First-principles data

When orthorhombic Ca2BiInS5 [Cmc21, #36] (pressure: 6 GPa) is calculated with TASK, the theoretical smallest direct gap is 2.731 eV.
When tetragonal AgCu3Al3 [I4mm, #107] is calculated with DFT-PBEsol, the density is 6.598 g/cm³, the mean distance to the nearest neighbour is 2.546 Å and the mean distance from the Al site to its first shell of neighbours is 2.748 Å.
We ran DFT-PBEsol on tetragonal Zr2Nb2Ta4SiGe3 [I4mm, #107] (uniaxial strain ε = -0.8% along [001]) and found that its density of states within about 0.4 eV of the Fermi level is 0.470 states/eV per atom, its energy relative to the unstrained cell is 1.216 meV/atom and its uniaxial stress, positive in tension is -2.689 GPa.
We ran DFT-PBEsol on Ti3TaC3 [Cmcm] (-0.8% biaxial strain in the (010) plane) and found that its density of states within about 0.4 eV of the Fermi level is 0.350 states/eV per atom, its energy relative to the unstrained cell is 2.389 meV/atom and its mean in-plane stress, positive in tension is -4.332 GPa.
We ran HSE06+D3(BJ) on monoclinic BiAs7S12 [Pm, #6] (keeping the BiAs7Se12 lattice) and found that its theoretical band gap is 1.4 eV.
In the lab, unstrained UAu2 (P-3m1) shows a volume of 20.30 Å³/atom (diffraction). We ran DFT-PBEsol on orthorhombic UAu2 [Cmmm, #65] (+3% biaxial strain parallel to (001)) and found that its volume is 20 Å³ per atom.
We ran GLLB-SC on cubic Cs2TlAlCl6 [Fm-3m, #225] (-1.5% biaxial strain parallel to (111)) and found that its hole mass (harmonic mean over directions) is 1.415 m_e.
When cubic La3RuSi [Pm-3m, #221] is calculated with SOGGA, the lowest optical phonon at the zone centre (negative if imaginary) is -33.25 cm⁻¹.
We ran DFT-PBEsol on monoclinic SrPb2SnTe3S [Pm, #6] (uniaxial strain ε = -2% along [100]) and found that its volume is 32 Å³ per atom.
When monoclinic Al2Se3S2 [Cm, #8] (keeping the Ga2Se3S2 lattice) is calculated with RS-DDH, the theoretical band gap is 2.8 eV.
We ran DFT (LDA) on Ca6In2O [Fm-3m] and found that its density of states within about 0.2 eV of the Fermi level is 1.089 states/eV per atom.
When orthorhombic triuranium octoxide [Cmmm, #65] (biaxially strained by +2.25% in the (010) plane, cell otherwise fixed) is calculated with DFT-HSE06, the net moment is 0.2 μB per atom.
We ran r2SCAN+D4 on rhombohedral Te3As4 [R-3m, #166] (remark: doubtful: the average over energy may be far from the value at the Fermi level itself, and can even change the other way) and found that its density of states within about 0.2 eV of the Fermi level is 0.095 states/eV per atom.
We ran DFT-r2SCAN on cubic MnV [Pm-3m, #221] and found that its density of states within about 0.2 eV of the Fermi level is 0.264 states/eV per atom, its mean Fermi velocity is 5.909 10⁵ m/s, its shear modulus (Hill average) is 136.1 GPa, its Young's modulus (Hill average) is 347.7 GPa, its elastic constant C11 is 536.3 GPa and its elastic constant C12 is 122.8 GPa.
When tetragonal AgNi2VS4 [P-42m, #111] (biaxially strained by +2% in the (001) plane, cell otherwise fixed) is calculated with DFT-r2SCAN, the density of states within about 0.2 eV of the Fermi level is 0.489 states/eV per atom, the spin polarisation near the Fermi level is -95.81 % and the largest spin moment on one atom is 0.742 μB.
When orthorhombic Mg3GaSn4 [Pmmm, #47] (+1% biaxial strain parallel to (001)) is calculated with DFT-r2SCAN, the density of states within about 0.2 eV of the Fermi level is 0.402 states/eV per atom.